Within DFT-HSE06, Y4HfZrN6 [C2/m] is found to have a volume of 13.4 A^3/atom.

AsBaPt2 [I-42d] (at 0.5 GPa) was studied in BEEF-vdW, where its volume equals 28.6 A^3/atom.

Ag2I4InTl [P2/m] was studied in MACE-MPA-0 (machine-learned potential), where its volume equals 35.9 A^3/atom.

Within DFT-PBEsol, FeInRh2 [P4/mmm] is found to have a volume of 14.6 A^3/atom.

In experiments on CdS (F-43m) at ambient pressure, the volume is 24.81 Å³/atom (diffraction). CdS [P63mc] (at 3 GPa) was studied in DFT-r2SCAN, where its volume equals 24.3 A^3/atom.

Within DFT-r2SCAN, AuIn3Zr4 [P4/mmm] is found to have a volume of 21.3 A^3/atom.

Within PET-OMAD-S (machine-learned potential), Cd4SeTe3 [Pm] is found to have a volume of 32.6 A^3/atom.

Within DFT-r2SCAN, As3GaIn3Sb [Amm2] is found to have a volume of 28.6 A^3/atom.

IIrO6Sr [P312] was studied in DFT-r2SCAN, where its volume equals 14.3 A^3/atom.

SSeZr [P3m1] (+1% biaxial strain in the (0001) plane) was studied in PET-MAD-S 1.6+D3(BJ) (machine-learned potential), where its volume equals 24.4 A^3/atom.

Within DFT-HSE06, CuMoRhW [Pmmm] is found to have a volume of 14.0 A^3/atom.

Measurements on Ag2CO3 (P21/m) at ambient pressure find a volume of 12.57 Å³/atom (diffraction). Within DFT (LDA), Ag2CO3 [P21/m] (at 7.5 GPa) is found to have a volume of 10.7 A^3/atom.

wolframite-type ScTaO4 [P2/c] (-2% uniaxial strain along [100]) was studied in DFT-PBEsol, where its volume equals 11.5 A^3/atom.

Within DFT-PBEsol, K2Rb2SSe [Pmn21] is found to have a volume of 33.3 A^3/atom.

Within SCAN+rVV10, GeSi2 [P-3m1] (-1.5% biaxial strain in the (0001) plane) is found to have a volume of 20.1 A^3/atom.

Sr2Pt2Si5Ge [Amm2] was studied in SevenNet-l3i5 (machine-learned potential), where its volume equals 19.3 A^3/atom.